Calculated properties

AuSiP in P63mc | HSE06 | calculated lowest direct bandgap 1.65 eV | density 6.96 g/cm3 | ΔE vs. competing phases -103 meV per atom
monoclinic PdIBr in #14 | rev-vdW-DF2 | heat of formation -0.3 eV atom⁻¹
tetragonal Tl₂Se₂Br in #139 | r²SCAN+rVV10 | heat of formation -0.5 eV atom⁻¹
monoclinic Na₂H(OH) in #11 | HSE06 | calculated lowest direct bandgap 5.16 eV
trigonal silver aluminum disulfide in #156 | HSE06 | calculated lowest direct bandgap 2.94 eV [experimental value: AgAlS2 (I-42d): band gap 3.13 eV (single crystal, room-temperature gap)]
Rb3Ta3O6(BO3)2 in P-62m | r²SCAN | density 6.29 g/cm3 | ΔE vs. competing phases -26 meV per atom | cohesive energy Ec 6.48 eV atom⁻¹
PbBi2Te2 in P-3m1 | r²SCAN+rVV10 | heat of formation -0.3 eV atom⁻¹
cubic Lu₄C₃ in #220, temperature: 600, mass of: C, mass: 56.0 | Boltzmann equation in r²SCAN, with C's mass set to 56 | off-diagonal share of the phonon thermal conductivity at 600 K from r2SCAN Boltzmann transport with one atomic species assigned a different mass 32 % | four-phonon contribution to the total scattering rate of heat-carrying phonons at 600 K with one element's mass modified (BTE, r2SCAN) 31 % | κ-weighted median phonon MFP at 600 K with mass substitution on one element (Boltzmann transport, r2SCAN meta-GGA) 2.4 nm | κL along a at 600 K (BTE, r2SCAN, one element's mass modified) 1.62 W/m·K | phonon thermal conductivity along the b axis at T = 600 K from r²SCAN Boltzmann transport calculations with the mass of one atomic species modified 1.62 W/m·K | c-axis lattice thermal conductivity at 600 K from the Boltzmann transport equation in r2SCAN with the atomic mass of one element altered 1.62 W/m·K
cubic RbKO in #216 | PBEsol | high-frequency dielectric constant 3.40 | lowest optical phonon frequency at Γ 130 1/cm | highest zone-centre vibrational frequency including the LO shift 314 1/cm | K vibrational wavenumber (in phase with its own images) 122 1/cm
monoclinic TlICl in #14 | r²SCAN+rVV10 | density 5.60 g/cm3 | cohesive energy Ec 2.50 eV atom⁻¹
tetragonal LiC₂O₂ in #87 | r²SCAN | electronic contribution to the dielectric constant from r2SCAN 2.39
rhombohedral barium hydride nitride in #166 | r²SCAN | high-frequency dielectric constant 6.38